Within PET-OMAD-S (machine-learned potential), YIn5AlN7 in R3m (-1% (0001) biaxial strain) is found to have an atomic volume of 12.0 Å³ per atom.
Within PET-MAD-S 1.6 (machine-learned potential), Sr2MgPBi in P4/mmm is found to have an elastic constant C44 of 21.04 GPa, a ν (Hill average) of 0.221, a longitudinal sound speed in the polycrystalline material of 4.005 km/s, a polycrystalline transverse sound velocity of 2.397 km/s and a Θ_D (elastic) of 246.9 K.
Within MACE-MPA-0 (machine-learned potential), Nb2Cu3Ti in P6_3/mmc is found to have an arithmetic mean of the Voigt and Reuss shear moduli of 46.50 GPa, an E_VRH of 125.8 GPa, an elastic constant C11 of 215.7 GPa, an elastic constant C12 of 125.6 GPa, an elastic constant C13 of 99.10 GPa and an elastic constant C33 of 206.4 GPa.
Within DFT-PBEsol, MnTeS2 in R-3m (+1% (0001) biaxial strain) is found to have an a of 3.384 Å, a lattice constant c of 23.38 Å, a ρ_calc of 5.301 g/cm^3, an avg. NN distance r_NN of 2.397 Å, a min. S–1NN distance of 2.306 Å and a longest center-to-vertex distance in the S coordination polyhedron of 2.306 Å.
Within MACE-MPA-0 (machine-learned potential), CaPbCu4O6 in Pmm2 is found to have a minimum optical phonon frequency ω_min at the Γ point (imaginary modes negative) of 36.62 cm-1.
Within PET-OMat-S (machine-learned potential), Ni2CuSn4 in R-3m is found to have an atomic volume of 19.2 Å³ per atom.
Within DFT (LDA), Bi2OS2 in P4/nmm is found to have a calculated E_g^dir of 0.888 eV. In the lab, Bi2OS2 (P4/nmm) shows an optical gap of 0.99 eV (from a Tauc plot that assumes a direct transition, at an unstated temperature, by diffuse reflectance, on a powder).
Pt2NiAl3 in P-4m2 (at 8 GPa) was studied in DFT-r2SCAN, where its atomic volume equals 15.7 Å³ per atom.
Within PET-MAD-S 1.6 (machine-learned potential), Mg7Bi2 in P-31m is found to have a minimum optical phonon frequency ω_min at the Γ point (imaginary modes negative) of 44.53 cm-1.
Ba3In2O6 in I4/mmm was studied in DFT-PBEsol, where its strong-absorption edge at α = 10 × 10⁴ cm⁻¹ equals 3.481 eV, its optical reflectivity at a wavelength of 589 nm equals 14.97 %, its real refractive index (589 nm) equals 2.235, its extinction coefficient κ (λ = 589 nm) equals 0.219, its real refractive index (193 nm) equals 2.207 and its extinction coefficient κ (λ = 193 nm) equals 1.232.
Within PBEsol+DMFT, CoCuSb in F-43m is found to have a largest screened d-shell local moment in the paramagnetic phase of 0.484 μ_B, a maximum instantaneous local moment of a d shell of 1.477 μ_B and a quasiparticle mass enhancement 1/Z of 1.725.
cubic In2Ge2O7 was studied in DFT-r2SCAN, where its a equals 9.754 Å, its ρ_calc equals 6.970 g/cm^3 and its avg. NN distance r_NN equals 1.949 Å.
AuZn5 in P-62m was studied in DFT-HSE06, where its calculated electronic band gap equals 0.00 eV.
Within DFT-HSE06, Ti4PtNiAl6 in Imm2 is found to have an atomic volume of 15.0 Å³ per atom.
Within DFT-HSE06, Hf2Ni2AlAs in I-42d is found to have an atomic volume of 16.7 Å³ per atom.
Ta2CoB2 in Immm was studied in mBEEF, where its electronic DOS in a window of about ±0.2 eV centered on the Fermi energy equals 0.537 states/eV per atom.